Simulation summary

A (100)-oriented surface of ScFe4As2 (P42/mnm) (6.9 Å thick layer) was studied in hybrid DFT (HSE06), where its DOS near E_F (about ±0.2 eV) equals 0.324 states/eV per atom, its spin polarization near the Fermi level equals -41.36 % and its largest local spin magnetic moment μ_spin equals 2.993 Bohr magnetons.

Within hybrid DFT (HSE06), a (100)-oriented surface of Pb6S5Te (C2/m) (10.4 Å thick layer) is found to have a computed E_g^dir of 1.408 eV.

Within hybrid DFT (HSE06), La substituting for Sc (14-fold site) in Sc3VRu4 (P4/mmm) (1 in 12) (remark: doubtful) is found to have a ΔE_sub of 2.1 eV.

Within v2-sregTM, BaAuIn3 (I4mm) is found to have a DOS near E_F (about ±0.2 eV) of 0.411 states/eV per atom.

Within mBEEF, La2Rh3PdGa4 (C222) is found to have a DOS near E_F (about ±0.4 eV) of 0.595 states/eV per atom.

Within PET-OMAD-S (machine-learned potential), a neutral Y vacancy (site 2 of 2) in Y2Au2Sn (P42/mnm) (40-atom supercell, referenced to the pure elements) is found to have a ΔE_f of 3.0 eV.

Within DFT (r2SCAN), MgRh3Zn2O8 (R-3m) is found to have a lattice parameter along the a axis of 6.055 Å and a length of lattice vector c of 14.33 Å.

Within DFT (r2SCAN), a neutral Mg-on-Zn antisite (14-fold site) in Mg5CuZn4 (P4/mmm) (40-atom cell) is found to have a DOS near E_F (about ±0.4 eV) of 0.265 states/eV per atom.

Bi substituting for Sn (5-fold site) in SrRh2Sn2 (Cmme) (sublattice concentration 1/12) was studied in HSEsol, where its DOS near E_F (about ±0.4 eV) equals 0.453 states/eV per atom.

Within MS-PBEl, a (010)-oriented surface of GeSe (Imm2) (15.8 Å thick layer) is found to have an E_vac − E_VBM of 5.0 eV. In experiments on GeSe (orthorhombic layered, Pnma), the ionisation energy is 5.48 eV (XPS).

A freestanding sheet of Hf2ZrSnS8 (C2/m) (1-layer) was studied in r²SCAN+D3(BJ), where its energy of cleavage equals 0.3 J m⁻².

Ca2Pt3PdAl4 (P-4m2) was studied in DFT (r2SCAN), where its DOS near E_F (about ±0.4 eV) equals 0.450 states/eV per atom.

Within WC, AuSn4Sb (C2/c) is found to have a computed bandgap energy of 0.0 eV.

Within HSE12, a (11-20)-oriented surface of CsAuF6 (R-3m) (4.0 Å thick layer) is found to have a computed bandgap energy of 5.3 eV.

Within HISS, Ta substituting for Mo (next to 6 S) in Mo3ReS6Se2 (Imm2) (sublattice concentration 1/6) is found to have a DOS near E_F (about ±0.4 eV) of 0.104 states/eV per atom.

Within r²SCAN+SOC, Ti2TaB6 (P6/mmm) is found to have a DOS near E_F (about ±0.4 eV) of 0.215 states/eV per atom.

Hf2V2C3 (C2/m) was studied in SevenNet-l3i5 (machine-learned potential) (remark: without LO-TO splitting), where its top zone-centre optical mode equals 716 cm⁻¹.

The (010) surface of NaO (Immm) (9.7 Å film) was studied in TASK, where its E_vac − E_VBM equals 3.5 eV.

A (10-10)-oriented surface of V3Mo3Si2 (R32) (7.8 Å thick layer) was studied in hybrid DFT (HSE06), where its DOS near E_F (about ±0.2 eV) equals 0.547 states/eV per atom.

Within hybrid DFT (HSE06), a (11-20)-oriented surface of Au3Sb2 (P-3m1) (9.9 Å thick layer) (remark: doubtful) is found to have a DOS near E_F (about ±0.2 eV) of 0.377 states/eV per atom.

Within DFT-PBEsol, the neutral In self-interstitial in Ca2RhIn3 (P63/mmc) (36-atom host supercell) is found to have a DOS near E_F (about ±0.4 eV) of 0.441 states/eV per atom.

W substituting for Ta in MgTaRh2 (P4/mmm) (sublattice concentration 1/8) was studied in rMS-RPBEl (remark: doubtful: it includes the strain energy of another functional's geometry), where its ΔE_sub equals 0.6 eV.

A (10-10)-oriented surface of CaNi2 (P63/mmc) (8.6 Å thick layer) was studied in DFT-PBEsol, where its mean nearest-neighbor separation equals 2.529 Å, its height difference between the highest and lowest nuclei in the film equals 7.702 Å and its shortest interatomic contact equals 2.318 Å.

The (11-20) surface of Pb3Sn2S2Se3 (R3m) (4.2 Å film) was studied in hybrid DFT (HSE06), where its mean nearest-neighbor separation equals 2.706 Å, its height difference between the highest and lowest nuclei in the film equals 2.208 Å and its shortest interatomic contact equals 2.622 Å.